First-principles data

[r2SCAN0] manganese(II) bromide in P-3m1: atomic volume = 28.4 Å^3/atom
[r2SCAN+D4] nantokite (copper(I) chloride): C33 = 66.2 GPa, C44 = 12.4 GPa, C66 = 12.4 GPa [experiment: C44 13.6 GPa (cubic, single crystal, 298 K)]
[B3LYP] spinel cobalt chromite: ε_s = 10.5
[HSE06+D3] defect chalcopyrite zinc thiogallate: ΔH_f = -0.89 eV per atom
[PET-OMat (a learned potential that was trained on PBE), at its own relaxed structure and not DFT's] zinc-blende InP in F-43m: atomic volume = 26.4 Å^3/atom [experiment: volume 25.41 Å³/atom (diffraction)]
[rVV10] kosmochlor (NaCrSi2O6): cell length a = 9.691 Å, lattice constant b = 8.769 Å, c-axis lattice parameter = 5.319 Å, lattice angle β = 107.44 deg [experiment: a = 9.579, b = 8.722, c = 5.267 Å (single crystal, 297 K, single-crystal X-ray diffraction, on the paper's own axes)]
[optB86b-vdW] potassium sulfide in Fm-3m: ΔH_f = -1.17 eV per atom [experiment: formation enthalpy -380.7 kJ/mol (298 K)]
[hybrid DFT (HSE06)] Ba3Ho2P4S16 in Pbcn (remark: 4f levels left out): computed E_gap = 3.46 eV